Crystal & Symmetry & Theory & Mean atomic volume [Å³/atom] & expt. \\
\hline
C₁₀H₆O₆ & C2/c, #15 & BEEF-vdW & 11.0 & volume = 10.47 Å³/atom (296 K, diffraction) \\